Simulation summary

trigonal RbLiGeF₆(112̄0) (P312, #149), 10.4-Å-thick slab | DFT-LDA | VBM depth below vacuum 6.9 eV
tetragonal Sr₂OPo (P4/nmm, #129) | DFT (PBEsol) | mean atomic volume 27 A^3/atom
bcc Cr | HSE06 hybrid DFT | density of states within about 0.4 eV of the Fermi energy 0.439 states/eV per atom
Ti2Ni9Sb (P4/mmm) | r²SCAN+SOC | density of states within about 0.4 eV of the Fermi energy 0.471 states/eV per atom
rhombohedral Bi₂AsSe(101̄0) (R3̄m, #166), 10.6-Å-thick slab | DFT (PBEsol) | γ_surf 0.4 J/m^2
trigonal Ir₂InO₆(112̄0) (P3̄1m, #162), 5.1-Å-thick slab | HISS (remark: doubtful: this k-mesh is coarse for a metal) | VBM depth below vacuum 6.7 eV
beta-CuCNS (P6₃mc, #186), Ga(Cu), substituted fraction x = 1/8 | HSE06 hybrid DFT | calculated maximum bandgap in the neighbourhood of the Fermi energy 3.033 eV | calculated energy of the lowest unoccupied state relative to the highest occupied state 3.033 eV; vs experiment: undoped CuCNS (P63mc): band gap = 3.6 eV
V2Fe4Ni3Pt3 (I4/mmm) | r2SCAN meta-GGA (remark: doubtful: it includes the strain energy of another functional's geometry) | formation energy from the elements -0.3 eV atom⁻¹
FeRh4Si2 (R-3m), (0001) surface, 13.3 Å film | DFT (PBEsol) | density of states within about 0.2 eV of the Fermi energy 0.669 states/eV per atom | spin polarisation in the vicinity of the Fermi level -31.76 % | largest local magnetic moment (spin contribution) 3.080 μ_B
SrAl2H2 (P-3m1), (11-20) surface, 6.8 Å film | vdW-DF-C09 | work function 3.3 eV
tetragonal MnGaGe (P4/nmm, #129), Zn(Ga), substituted fraction x = 1/8 | r²SCAN+rVV10 | density of states within about 0.4 eV of the Fermi energy 0.444 states/eV per atom | spin polarisation in the vicinity of the Fermi level -20.16 % | total magnetic moment per cell 25.39 μ_B | largest local magnetic moment (spin contribution) 3.397 μ_B
cubic Ti₆Ga₂Se (Fm3̄m, #225) | DFT (PBEsol) | formation energy from the elements -0.3 eV atom⁻¹
trigonal NbW₃Se₅Te₃ (P3m1, #156), neutral Wᵢ, pure-element reservoirs, 36-atom supercell | HSE06 hybrid DFT (remark: doubtful: it includes the strain energy of another functional's geometry) | E_f 3.5 eV
cubic K₂MnH₆ (Fm3̄m, #225) | HSE06 hybrid DFT | calculated energy gap 4.6 eV
hexagonal HfTa₃C₂ (P6₃/mmc, #194) | r2SCAN meta-GGA | density of states within about 0.4 eV of the Fermi energy 0.552 states/eV per atom
tetragonal Co₈Al₇W (I4/mmm, #139), near configuration | r2SCAN meta-GGA | shortest W–W distance 2.983 angstrom
monoclinic CaIn₃Bi₂ (C2/c, #15) | r2SCAN meta-GGA | formation energy from the elements -0.3 eV atom⁻¹
tetragonal ScZrTaO₆(100) (P4₂nm, #102), 4.8-Å-thick slab | HISS+SOC | calculated smallest valence-to-conduction band gap at the same k-point 6.398 eV
tetragonal In₄Al₃N₇ (I4̄m2, #119), Pb(In) (site 1 of 2), 25% Pb doping | LC-ωPBE | calculated maximum bandgap in the neighbourhood of the Fermi energy 0.952 eV | calculated energy of the lowest unoccupied state relative to the highest occupied state 0.000 eV
monoclinic Ti₂Pd₃Au₄ (C2/m, #12) | DFT (PBEsol) | density of states within about 0.4 eV of the Fermi energy 0.499 states/eV per atom
orthorhombic AgCu₇ (Fmmm, #69) | DFT-LDA | density of states within about 0.4 eV of the Fermi energy 0.290 states/eV per atom
Ba2SrV2O8 (R-3m) | PET-OMAD-S+D3(BJ) (machine-learned potential) | GH 37.13 GPa | modulus of elasticity (Hill average) 97.26 GPa | elastic tensor component C11 120.5 GPa | elastic tensor component C12 49.99 GPa | elastic tensor component C13 64.59 GPa | elastic tensor component C33 193.4 GPa
monoclinic Sc₈Se₃S₄ (C2/m, #12), neutral Vac(Sc) (next to 3 S and 2 Se), calculated in a cell of 30 atoms | DFT (PBEsol) | density of states within about 0.4 eV of the Fermi energy 0.492 states/eV per atom
Cu2HfSe2S (P21/m) | DFT (PBEsol) | formation energy from the elements -0.8 eV atom⁻¹